Computed values

When the (10-11) facet of Pd2PtTe6 in R-3 (d_slab = 11.3 Å) is calculated with HSE, the calculated band-gap energy is 0.00 eV.
When AlZn3Sc2 in P6_3/mmc is calculated with GGA-PBEsol, the density of states within about 0.4 eV of the Fermi energy is 0.778 states/eV per atom, the VRH shear modulus G is 62.03 GPa, the Young's modulus (Voigt–Reuss–Hill average) is 152.2 GPa, the elastic constant C11 is 174.3 GPa, the elastic constant C12 is 55.53 GPa and the elastic constant C13 is 48.94 GPa.
When r-Al2Ti is calculated with optB88-vdW, the density of states within about 0.4 eV of the Fermi energy is 0.455 states/eV per atom.
We ran optPBE-vdW on the (001) surface of Zr4TaN4 in I4/m (9.2 Å film) and found that its vacuum work function is 3.24 eV.
We ran r²SCAN on Cd substituting for Ga (9-fold site) in CaAg6Ga4 in P-6m2 (1 in 12) and found that its lattice parameter a is 7.440 Å, its length of lattice vector c is 4.345 Å, its average of the 9 shortest interatomic distances from the doping site is 2.811 Å and its change in average atomic volume is 1.298 %.
We ran vdW-DF2 on the (11-20) facet of Au2NiSb6 in P-31m (d_slab = 13.6 Å) (remark: doubtful: it includes the strain energy of another functional's geometry) and found that its surface energy per unit area is 0.29 J/m^2.
Measurements on TiTe2 (1T-CdI2 type, P-3m1) find a work function of 5.5 eV ((001) face, very-low-energy electron diffraction). We ran r²SCAN+rVV10 on a sheet of 1T-TiTe2 in P-3m1 (2 layers) and found that its vacuum work function is 5.00 eV.
When InZn3Ca4 in Fmmm is calculated with r²SCAN, the density of states within about 0.4 eV of the Fermi energy is 0.566 states/eV per atom.
When the (11-20) facet of Co3RhRu2 in P3m1 (d_slab = 7.9 Å) is calculated with GGA-PBEsol, the ⟨dNN⟩ is 2.432 Å, the vertical distance between the film's topmost and bottommost nuclei is 6.576 Å and the shortest interatomic distance d_min is 2.330 Å.
When Ge2TeS3 in C2 is calculated with r²SCAN, the bulk modulus K is 21 GPa.
We ran OFR2 on neutral v_Cu in Al3Cu2Sc in P6/mmm (36-atom supercell, referenced to the pure elements) (remark: doubtful: it includes the strain energy of another functional's geometry) and found that its E_f is 0.74 eV.
When a sheet of NiO2 in R-3m (3 layers) is calculated with r²SCAN+D3(BJ) (remark: doubtful: two programs disagree under rVV10), the harmonic mean of the directional hole effective masses is 2.905 m_0.
When InCdLiTe2Se in P1 is calculated with GGA-PBEsol, the volume per atom is 30.5 Å³ per atom.
When the (010) facet of RuMoNb3 in Cmcm (d_slab = 16.1 Å) is calculated with r²SCAN+SOC, the vacuum work function is 4.02 eV.
When the (110) surface of ScInZnSe3 in Cmcm (11.2 Å film) is calculated with r²SCAN, the ionisation energy is 5.42 eV.
When the (001) facet of bismuth oxysulphide in Pnnm (d_slab = 9.5 Å) is calculated with MS2 (remark: doubtful: it includes the strain energy of another functional's geometry), the surface energy per unit area is 0.79 J/m^2.
When Ga5In2Sb7 in Cm is calculated with HSE, the calculated maximum bandgap in the neighbourhood of the Fermi energy is 0.320 eV and the calculated gap between the highest occupied and lowest unoccupied levels is 0.320 eV.
We ran PBEsol+DMFT on W2Co3Ni3 in R32 and found that its largest local d moment surviving at long times in the paramagnet is 0.169 μ_B, its max. d-shell μ_inst is 1.446 μ_B and its quasiparticle mass enhancement factor m*/mb is 1.374.
When Bi_Te in Pb4S2SeTe in Pmm2 (1 of 4 replaced) is calculated with PET-OMat-S (machine-learned potential), the energy of substitution is 1.48 eV.
We ran r²SCAN on the (0001) facet of AlPdMg2 in P6_3/mmc (d_slab = 12.9 Å) and found that its vacuum work function is 3.10 eV.
When the (10-10) facet of Sn2Pd6Sc in P-62m (d_slab = 19.4 Å) is calculated with HSE12s (remark: doubtful: it includes the strain energy of another functional's geometry), the surface energy per unit area is 1.23 J/m^2.
We ran HSE on neutral O_i in FeCs4O3 in P-1 (32-site supercell) and found that its calculated gap between the highest occupied and lowest unoccupied levels is 1.636 eV, its total magnetic moment per cell is 16 μ_B and its largest on-site spin moment is 4.010 μ_B.
We ran HSE12s on the (101) facet of SnZn2Ag2 in P4/mbm (d_slab = 10.7 Å) and found that its vacuum work function is 4.13 eV.
When Ti3Mo in Fm-3m is calculated with AM05, the net magnetization is 0.00 μB/atom.
When Mo4Co3 in P6/mmm is calculated with GAM, the bulk modulus K is 255 GPa.
We ran r²SCAN+rVV10 on ReMoTaSe6 in Cm and found that its E_f is -0.73 eV atom⁻¹.
We ran HSE on neutral Ge_i in Hf3Ge in P1 (32-site supercell) and found that its density of states within about 0.4 eV of the Fermi energy is 0.474 states/eV per atom.
Experimentally, Na2TiF6 (P-3m1) has a volume of 13.93 Å³/atom (diffraction). When disodium hexafluorotitanate in P-31m is calculated with GGA-PBEsol, the volume per atom is 13.0 Å³ per atom.
We ran PET-OMat-S (machine-learned potential) on a neutral La vacancy in La2Ni3IrSn4 in P-4m2 (30-atom cell, from the pure elements) and found that its E_f is 3.85 eV.
When HfZr3Se12 in Cm is calculated with r²SCAN+rVV10, the volume per atom is 24.0 Å³ per atom.
When the (001) surface of TiVGe in Pnma (16.0 Å film) is calculated with GGA-PBEsol, the density of states within about 0.2 eV of the Fermi energy is 0.830 states/eV per atom.
We ran r²SCAN+SOC on a neutral Rh-on-Ti antisite (next to 8 Ti) in Ti5Rh3 in Im-3m (32-atom cell, Rh-rich) (remark: doubtful: it includes the strain energy of another functional's geometry) and found that its E_f is -2.59 eV.